crystal  symmetry  system  measured  method  remark  average volume per atom [A^3/atom]
Ni5Zn4Ga  P4/m, tetragonal  -  -  DFT-PBE  -  12.2
BaMgAs  I4/mmm, tetragonal  -  -  SevenNet-l3i5 (machine-learned potential)  -  33.4
SnGeSi4O12  C2, monoclinic  -  -  rigid-ion Morse (force field)  -  14.3
MoGeSi  I4mm, tetragonal  +1.5% [001] uniaxial strain  -  DFT-PBEsol  -  14.2
manganese monosulfide  P6_3/mmc, hexagonal  -  MnS (F-43m): volume 21.95 Å³/atom (diffraction)  DFT-PBEsol  doubtful  13.8
MgZnO2  P3m1, trigonal  P3m1 atomic arrangement with 33% mixed pairs  -  MACE-MPA-0 (machine-learned potential)  -  12.3
CaCdC2O6  R-3  -  -  PET-MAD-S 1.6 (machine-learned potential)  -  11.9
A15 V3Sb  Pm-3n, cubic  -  volume 15.07 Å³/atom (diffraction)  DFT-PBE  -  15.0
PbZnO2  P21/m  -  -  rVV10  -  17.2
Mg2CdHgTe4  Cm  +2% biaxial strain in the (010) plane  -  PET-OMat-S (machine-learned potential)  -  36.3
Sr2TiSnO6  P4/mmm, tetragonal  -  -  rigid-ion Morse (force field)  -  12.8
WFeZn2  P4/mmm, tetragonal  -  -  DFT-PBEsol  -  13.5
W2Mo2Ru3Rh  Pm, monoclinic  -  -  DFT-PBEsol  -  14.4
Ba2TiSnO6  P4/mmm, tetragonal  +1.5% (110) biaxial strain  -  DFT-PBEsol  -  13.7
TiSi3C4  P-4m2, tetragonal  +2.4% [001] uniaxial strain  -  MACE-MPA-0 (machine-learned potential)  -  11.3
Mg5S4Te  I-4m2, tetragonal  -  -  DFT-PBEsol  -  24.4